LDA run on ScGa₂AlN₄ (Cm) (remark: doubtful: it includes the strain energy of another functional's geometry) finished: formation energy = -1.28 eV atom⁻¹
MACE-MPA-0 (machine-learned potential) run on In₄Ga₃ScN₈ (Pm) finished: formation energy = -0.34 eV atom⁻¹
r2SCAN run on Mg4CdO5 (R-3m) (remark: doubtful: it includes the strain energy of another functional's geometry) finished: formation energy = -2.58 eV atom⁻¹
PBE run on BaPd₂CS (P4mm) (remark: doubtful: it includes the strain energy of another functional's geometry) finished: formation energy = -0.15 eV atom⁻¹
PET-OMat-S (machine-learned potential) run on Mn₂Co₂PdNi₃ (Pmm2) finished: formation energy = -0.05 eV atom⁻¹
PBEsol run on KLaRu₂O₆ (P4/mmm) finished: formation energy = -1.83 eV atom⁻¹
WC run on AlN (Pa3̄) (remark: doubtful: it includes the strain energy of another functional's geometry) finished: formation energy = -1.13 eV atom⁻¹; vs experiment: AlN (hexagonal, P63mc): formation enthalpy -318 kJ/mol, or -1.648 eV/atom (298 K)
revPBE run on NiFe (R-3m) finished: formation energy = -0.01 eV atom⁻¹
PBE run on proustite (Ag₃AsS₃) (remark: doubtful: it includes the strain energy of another functional's geometry) finished: formation energy = -0.08 eV atom⁻¹; vs experiment: formation enthalpy -121.4 kJ/mol, or -0.1797 eV/atom (powder, 298 K, EMF with solid electrolyte)
r2SCAN run on AgCu (P3m1) (remark: doubtful: it includes the strain energy of another functional's geometry) finished: formation energy = 0.12 eV atom⁻¹
SCAN run on Mg2RuO4 (Cmce) (remark: doubtful: it includes the strain energy of another functional's geometry) finished: formation energy = -1.90 eV atom⁻¹
PBEsol run on NiAs-type TiTe finished: formation energy = -0.70 eV atom⁻¹
LDA run on PtPdGe (I-4m2) (remark: doubtful: it includes the strain energy of another functional's geometry) finished: formation energy = -0.44 eV atom⁻¹
PW91 run on Zr₄O₇S (Pmm2) (remark: doubtful: it includes the strain energy of another functional's geometry) finished: formation energy = -3.18 eV atom⁻¹
PBEsol run on AuGaBi₂ (P4/mmm) finished: formation energy = 0.08 eV atom⁻¹
PBE run on BaSr₂O₃ (P3̄m1), P3̄m1 ordered phase, 17% dissimilar pairs (remark: doubtful: it includes the strain energy of another functional's geometry) finished: formation energy = -2.60 eV atom⁻¹
PBE+D3(BJ) run on SnHfS₂Se₂ (P3m1) finished: formation energy = -0.97 eV atom⁻¹
MACE-MPA-0 (machine-learned potential) run on Hf₂Mo₃N₅ (I4/mmm) finished: formation energy = -0.88 eV atom⁻¹
SevenNet-l3i5 (machine-learned potential) run on Cs3NbO8 (I-42m) finished: formation energy = -1.35 eV atom⁻¹
PBEsol run on NbSe₂, 2D form finished: formation energy = -0.86 eV atom⁻¹
MACE-MPA-0 (machine-learned potential) run on YAlO₃ (R32) finished: formation energy = -3.24 eV atom⁻¹; vs experiment: YAlO3 (perovskite, Pnma): formation enthalpy -1813.4 kJ/mol (298 K)
r2SCAN run on chalcopyrite AgGaSe₂ finished: formation energy = -0.54 eV atom⁻¹; vs experiment: formation enthalpy -239.4 kJ/mol (298 K, EMF)
PET-OMAD-S+D3(BJ) (machine-learned potential) run on MgCdSe2 (I-42d) finished: formation energy = -0.82 eV atom⁻¹
PBEsol run on layered hexagonal ScN finished: formation energy = -2.19 eV atom⁻¹; vs experiment: ScN (cubic, Fm-3m): formation enthalpy -313.8 kJ/mol (298 K)
LDA run on SrMg4Zr (P-6m2) finished: formation energy = 0.11 eV atom⁻¹
PBE run on K₂TaNbO₆ (Fm3̄m) finished: formation energy = -2.61 eV atom⁻¹
optB88-vdW run on Ge₄S₂TeSe (Pm) (remark: doubtful: it includes the strain energy of another functional's geometry) finished: formation energy = -0.31 eV atom⁻¹
MS2 run on NaLaTi₂O₆ (I4̄2m) finished: formation energy = -3.23 eV atom⁻¹
SevenNet-l3i5+D3(BJ) (machine-learned potential) run on Y₃AlN₄ (R3̄m) finished: formation energy = -1.59 eV atom⁻¹
PBE+U run on Na₃CrP₂O₈ (C2/c) finished: formation energy = -2.61 eV atom⁻¹
PBEsol run on WSi₂ (P6/mmm) finished: formation energy = 0.25 eV atom⁻¹; vs experiment: WSi2 (I4/mmm): formation enthalpy -22.4 kcal/mol (298 K)
PBE run on GaInAs₂ (P4/mmm) finished: formation energy = 0.12 eV atom⁻¹